Formula & Space group & System & Method & Remark & Result & experiment \\
\hline
barium potassium sulfide BaK2S2 & P-3m1, no. 164 & with the lattice vectors of BaAg2S2 & DFT (PBEsol) & - & bulk modulus B_0 102 GPa & - \\
intermetallic AuAg3Sn4 & C2/m, no. 12 & - & MACE-MPA-0 (machine-learned potential) & - & formation energy -0.04 eV per atom & - \\
ScGe2TaO6 & Amm2, no. 38 & - & MACE-MPA-0 (machine-learned potential) & - & bulk modulus B_0 93 GPa & - \\
MnFe2Ni3 & Pmma & +1.5% uniaxial strain along [001] & PET-OMat-S (machine-learned potential) & - & average volume per atom 11.3 A^3/atom & - \\
scandium gallium oxide ScGaO3 & P6_3/mmc, no. 194 & - & SevenNet-l3i5 (machine-learned potential) & - & average volume per atom 11.3 A^3/atom & - \\
rock-salt SrTe & Fm-3m & - & DFT (LDA) & - & formation energy -1.77 eV per atom & - \\
indium gallium nitride InGaN2 & R3m, no. 160 & - & DFT (r2SCAN) & - & average volume per atom 13.5 A^3/atom & - \\
TlPbCl2Br & Pmma, no. 51 & at 1.5 GPa & HSE06@PBE & - & calculated E_g^dir 2.507 eV & - \\
AgO4I & I-42m, no. 121 & biaxially strained by +2% in the (001) plane & vdW-DF & - & ΔE vs. the undeformed cell 2.635 meV/atom; mean in-plane stress (negative in compression) 1.010 GPa & - \\
RhCoAl2 & C2/m & - & DFT (PBE) & not the ground state & D(E) averaged from about 0.2 eV below to about 0.2 eV above E_F 0.748 states/eV per atom; Fermi-surface average of v_F 3.726 10⁵ m/s; spin polarization around the Fermi energy -10.13 %; maximum local spin moment 0.663 μB & - \\
intermetallic AuIn2 & Fm-3m, no. 225 & - & LAK & - & formation energy -0.29 eV per atom & formation enthalpy = -18 kcal/mol (298.15 K) \\
HfOSe & F-43m, no. 216 & - & DFT (PBEsol) & - & lowest optical phonon frequency at Γ (imaginary shown as negative) -109.3 1/cm & - \\
hexagonal La2O3 & P-3m1, no. 164 & - & CHGNet 0.3.0 (machine-learned potential) & - & average volume per atom 16.7 A^3/atom & La2O3 (Ia-3): volume = 18.62 Å³/atom (diffraction) \\
scandium zirconium carbide ScZr2C3 & I4/mmm, no. 139 & biaxially strained by +3% in the (110) plane & BLYP & - & average volume per atom 14.1 A^3/atom & - \\
In4As2NSb & Pm, no. 6 & - & PET-OMat-S (machine-learned potential) & - & average volume per atom 27.1 A^3/atom & - \\
Ti & Im-3m & - & DFT (LDA) & - & calculated E_g 0.00 eV & band gap = 0 eV (β (bcc), metallic, no gap) \\
indium gallium nitride InGa2N3 & I-4m2, no. 119 & uniaxial strain ∥ [001]: -2% & PBE0@PBE & - & calculated E_g^dir 2.485 eV & - \\
Al5P4As & I-4m2 & - & GFN1-xTB (tight binding) & - & lowest optical phonon frequency at Γ (imaginary shown as negative) 70.66 1/cm & - \\
Hf2ZrSiO8 & I-4m2, no. 119 & biaxially strained by -1.5% in the (001) plane & DFT (PBEsol) & doubtful & harmonic average of the effective mass of holes over crystal directions 2.588 m_0 & - \\
ZrNbGe2 & Immm & - & DFT (PBE) & - & D(E) averaged from about 0.2 eV below to about 0.2 eV above E_F 0.458 states/eV per atom; Fermi-surface average of v_F 5.717 10⁵ m/s & - \\
BiSbSe2Te & - & ultrathin sheet, in-plane strain: +1%, biaxial & DFT (PBEsol) & without LO-TO splitting & maximum zone-center phonon frequency (no LO-TO splitting) 183 1/cm & - \\
vanadium tantalum niobium oxide VTa2NbO8 & Cmm2, no. 35 & - & LAK & - & calculated E_g 0.00 eV & - \\
AlB2P3 & Cmcm & - & rev-vdW-DF2 & - & average volume per atom 17.6 A^3/atom & - \\
tin platinum sulfide SnPtS4 & P3m1, no. 156 & uniaxial strain ∥ [11-20]: -0.8% & PET-OMat-S+D3(BJ) (machine-learned potential) & - & ΔE vs. the undeformed cell 0.576 meV/atom; uniaxial stress σ (positive in tension) -1.137 GPa & - \\
MgCd2SSe2 & P-3m1 & - & r²SCANh & - & calculated E_g 1.42 eV & - \\
PdAg3Au2Sn2 & Pm & - & DFT (PBE) & - & mean distance d_avg of the 12 nearest atoms from the Au site 2.996 angstrom & - \\
Al5P2As3 & I-4m2 & -1% uniaxial strain along [100] & DFT (PBEsol) & - & average volume per atom 21.8 A^3/atom & - \\
yttrium aluminum oxide YAlO3 & R-3, no. 148 & - & DFT (LDA) & without LO-TO splitting & maximum zone-center phonon frequency (no LO-TO splitting) 687 1/cm & - \\
brookite TiO2 & Pbca, no. 61 & biaxially strained by +0.5% in the (001) plane & GFN1-xTB (tight binding) & - & harmonic average of the effective mass of holes over crystal directions 2.770 m_0; ΔE vs. the undeformed cell 0.447 meV/atom; mean in-plane stress (negative in compression) 1.377 GPa & unstrained TiO2 (anatase, I41/amd): hole mass = 0.8 m_e \\
Zn2SeTe & P3m1, no. 156 & - & DFT (PBEsol) & - & bulk modulus B_0 57 GPa & - \\
C15 TiCo2 & Fd-3m, no. 227 & - & LDA (VWN) & - & magnetization M 0.00 Bohr magnetons per atom & - \\
scandium gallium silicide Sc3GaSi & Pm-3m, no. 221 & - & DFT (r2SCAN) & doubtful & D(E) averaged from about 0.2 eV below to about 0.2 eV above E_F 0.438 states/eV per atom & - \\